With HSE06, we obtain for Pb3HgSe4 (P4/mmm) a DOS within ~0.2 eV of E$_F$ of 0.056 states/eV per atom. Calculations on MnFe$_2$MgN (P4/mmm, no. 123) (under biaxial strain of +1% in the (001) plane) with sX-LDA yield a calculated energy gap of 0.00 eV. Calculations on In$_2$CuMnS$_4$ (Fmm2, no. 42) with LDA yield a magnetic moment of 0.52 Bohr magnetons per atom. Calculations on CsKReBr$_6$ (F$\bar{4}$3m, no. 216) with PBEsol (remark: not the ground state) yield a magnetic moment of 0.33 Bohr magnetons per atom. Calculations on AgIn$_2$AsSe$_2$ (I$\bar{4}$m2, no. 119) with PBEsol (remark: without LO-TO splitting) yield a highest phonon wavenumber at q = 0 (without LO–TO splitting) of 216 cm⁻¹. Calculations on Hg$_3$Pb$_2$S$_2$Te$_3$ (Cm, no. 8) with BEEF-vdW yield a directional harmonic mean hole mass ⟨1/m$_h$*⟩⁻¹ of 0.574 m0. Calculations on Pb$_4$GeS$_2$Se$_3$ (R$\bar{3}$m, no. 166) with optB88-vdW (remark: doubtful) yield a directional harmonic mean hole mass ⟨1/m$_h$*⟩⁻¹ of 0.141 m0. Calculations on α-Ga$_4$GeO$_8$ with PBEsol yield a mean atomic volume of 10.9 Å3/atom. Measurements on it find a volume of 10.84 Å³/atom (diffraction). With LDA, we obtain for MnZn$_3$Pt$_{12}$ (Im$\bar{3}$m, no. 229) a magnetic moment of 0.23 Bohr magnetons per atom. With PBEsol, we obtain for FeNi$_3$Ag (Cmcm, no. 63) (remark: without LO-TO splitting) a highest phonon wavenumber at q = 0 (without LO–TO splitting) of 272 cm⁻¹. Calculations on half-Heusler VCoSb (up-up-down-down magnetic structure) with HSE06 yield a magnetic moment of 0.00 Bohr magnetons per atom. Measurements on VCoSb (C1b, F-43m) find a saturation moment per atom of 0.06 μB (annealed at 850 C, weak itinerant ferromagnet, static magnetization). With PBEsol, we obtain for Pd$_5$AuAgIn$_5$ (Cm, no. 8) (constrained to the Ni$_5$AuAgIn$_5$ lattice) an avg. NN distance r$_{NN}$ of 2.619 Å and a mean distance d$_{avg}$ of the 10 nearest atoms from the Pd site of 2.644 Å. Calculations on barium cuprate (Cmmm, no. 65) (+0.8% strain applied along the [010] axis) with HSE12s yield an E(ε) − E(0) of 0.728 meV per atom and a uniaxial stress (tension positive) of 1.923 GPa. Calculations on CdHgSe$_2$ (R3m, no. 160) with r2SCAN yield a VRH shear modulus G of 14.30 GPa, a Hill Young's modulus E$_H$ of 39.24 GPa, a C$_{11}$ of 75.47 GPa, a C$_{12}$ of 41.70 GPa, a C$_{13}$ of 36.64 GPa and a C$_{33}$ of 79.47 GPa. With r2SCAN, we obtain for PbTaNO$_2$ (Imma, no. 74) (constrained to the BaTaNO$_2$ lattice) a directional harmonic mean hole mass ⟨1/m$_h$*⟩⁻¹ of 0.378 m0. Calculations on CaPdGa (P21/c) (+1% biaxial strain in the (100) plane) with r2SCAN yield a lattice parameter a of 5.867 Å, a b of 5.855 Å, a lattice parameter c of 8.010 Å, a ρ$_{calc}$ of 5.721 g cm⁻³, an avg. NN distance r$_{NN}$ of 2.659 Å and a shortest Ga nearest-neighbour distance of 2.472 Å. With r2SCAN, we obtain for ZrTi$_2$Pt$_3$Si$_3$ (P3m1, no. 156) a ΔE$_f$ of -1.08 eV/atom. With r2SCAN, we obtain for VZr5C6 (C2/m) a mean atomic volume of 12.4 Å3/atom. With optB88-vdW, we obtain for Ni5O8 (F-43m) a magnetic moment of 0.00 Bohr magnetons per atom. With PET-OMat-S (machine-learned potential), we obtain for TaWCo$_3$Ni$_3$ (Amm2, no. 38) a ΔE$_f$ of -0.19 eV/atom. Calculations on SnSSe (P6$_3$mc, no. 186) with r2SCAN+rVV10 yield a lattice parameter a of 3.747 Å, a lattice parameter c of 12.14 Å, a ρ$_{calc}$ of 5.168 g cm⁻³ and an avg. NN distance r$_{NN}$ of 2.631 Å. Calculations on Co$_8$Ag (I4/mmm, no. 139) with MACE-MPA-0 (machine-learned potential) yield a bulk modulus B$_0$ of 169 GPa. Calculations on Al$_2$Co (I4$_1$/amd, no. 141) with SG4 yield a DOS within ~0.2 eV of E$_F$ of 0.584 states/eV per atom. Calculations on Cs$_2$Hg$_2$Br$_2$I$_3$Cl (Pm, no. 6) (-0.8% strain applied along the [001] axis) with GW (G0W0@HSE06) yield a calculated energy gap of 4.28 eV.